Formula & Symmetry & Case & Theory & Result & lab value \\
\hline
hexagonal Zn$_4$AuTi & P6/mmm, hexagonal & - & GGA-PBEsol & mean density of states in a window of roughly ±0.2 eV centred on E$_F$ 0.502 states/eV per atom; Hill-averaged shear modulus G$_H$ 50.39 GPa; Hill Young's modulus E$_H$ 133.2 GPa; C$_{11}$ 218.9 GPa; C$_{12}$ 92.24 GPa; C$_{13}$ 71.54 GPa & - \\
trigonal ZnSrLiF$_6$ & P312, trigonal & - & rSCAN & mean density of states in a window of roughly ±0.2 eV centred on E$_F$ 1.040 states/eV per atom & - \\
rhombohedral NiPt & R$\bar{3}$m, rhombohedral & - & TASK & mean density of states in a window of roughly ±0.2 eV centred on E$_F$ 1.134 states/eV per atom; Fermi-surface average of v$_F$ 3.923 10⁵ m/s; spin polarisation near the Fermi level -71.18 %; highest spin moment of any atom 0.938 Bohr magnetons & Ni0.5Pt0.5 (alloy, Fm-3m): ordered moment = 0.28 μB (for Ni, magnetic diffuse neutron scattering) \\
orthorhombic WMoB & Cmcm, orthorhombic & in the NbWB lattice & optB86b-vdW & mean density of states in a window of roughly ±0.2 eV centred on E$_F$ 0.447 states/eV per atom & - \\
orthorhombic Al$_3$In$_3$Y$_2$ & Pmmm, orthorhombic & - & MS-PBEl & mean density of states in a window of roughly ±0.2 eV centred on E$_F$ 0.433 states/eV per atom & - \\
cubic GaAlLu$_6$N$_2$ & Fm$\bar{3}$m, cubic & in the Sc$_6$AlGaN$_2$ lattice & rVV10+SOC & mean density of states in a window of roughly ±0.2 eV centred on E$_F$ 0.311 states/eV per atom & - \\
K3O4Br & I4/mmm & - & r²SCAN & mean density of states in a window of roughly ±0.2 eV centred on E$_F$ 1.597 states/eV per atom & - \\
tetragonal GaAu$_2$Y$_3$ & P4/mmm, tetragonal & - & r²SCAN+SOC & mean density of states in a window of roughly ±0.2 eV centred on E$_F$ 0.524 states/eV per atom & - \\